Simulation summary

With a photodiode's simulation (drift-diffusion, with HSE06's gap and carriers and r2SCAN's spectrum), we obtain for Ga6Se7 (P21/m) (remark: for evenly absorbed light, since the calculation absorbs none) a photodiode cut-off frequency of 0.66 GHz and a photodiode saturation current density of 150.6 A/cm². Calculations on GeSiO3 (R-3) with r2SCAN's bands fitted to HSE06's (with spin-orbit coupling) yield an E_g used (HSE06+SOC) of 3.63 eV. Calculations on NaNb3O16Te4 (P21/m) with r2SCAN with the gap of HSE06, with independent particles yield a film extinction coefficient at 532 nm of 0.00 and a film RI at 532 nm of 2.31. Calculations on Cu2HgSSiTe3 (Cm) (temperature: 300) with HSE06 yield a κ_L along the highest-κ_L direction (BTE, HSE06, 300 K) of 1.10 W/(m K), a mean phonon thermal conductivity κ_ph at 300 K for isotopically pure material (Boltzmann transport, HSE06) of 0.96 W/(m K), a Γ_4ph/Γ_total of heat-carrying modes (300 K, BTE, HSE06) of 26.4 %, a HSE06 BTE mean free path Λ_50 at 50% thermal conductivity accumulation at 300 K of 16.6 nm, a κ_ph(300 K) along a from HSE06 Boltzmann transport calculations of 0.89 W/(m K) and a BTE-calculated LTC along the b axis at 300 K using HSE06 of 1.10 W/(m K). With Boltzmann equation in r2SCAN, with Bi's mass set to 45, we obtain for kyawthuite (BiO4Sb) (C2/c) (temperature: 300, mass of: Bi, mass: 45.0) an average lattice thermal conductivity at 300 K (BTE, r2SCAN) with the atomic mass of one element changed of 9.50 W/(m K), a largest principal value of the r2SCAN BTE lattice thermal conductivity tensor at 300 K with the mass of one element artificially altered of 12.75 W/(m K), a r2SCAN BTE phonon thermal conductivity κ_ph in the direction of poorest heat conduction at 300 K, with one element assigned a different mass of 6.47 W/(m K), a r2SCAN-BTE phonon thermal conductivity anisotropy factor (highest/lowest direction) at 300 K after changing the atomic mass of one element of 1.97, an isotopically pure average lattice thermal conductivity at 300 K (r2SCAN, BTE, one element's mass changed) of 9.52 W/(m K) and a r²SCAN BTE mode-averaged phonon linewidth normalized by frequency at 300 K with mass substitution on one element of 1.56 %. With r2SCAN, we obtain for a (11-20)-oriented surface of Cr2Se3 (P-31c) a WF of 5.60 eV. With AMSET without the carriers' screening of phonons (r2SCAN's bands fitted to HSE06's, with spin-orbit coupling), we obtain for chalcopyrite CdP2Sn a Seebeck coefficient calculated with AMSET at 900 K and an electron concentration of 10¹⁹ cm⁻³ of -174 uV/K, an intrinsic electron–polar-phonon scattering rate at 900 K of 31.4 per ps, a POP share of the total electron scattering rate at 900 K (pure crystal) of 89 % and an electrical conductivity at an electron concentration of 10¹⁹ cm⁻³ and 900 K (AMSET) of 360 S/cm. When AgGa0.5In0.5Se2 (alloy, I-42d) is measured, the band gap is 1.4 eV (optical transmission edge). With HSE06+D3, we obtain for Ag2GaInSe4 (I-4) a calculated band gap of 1.26 eV.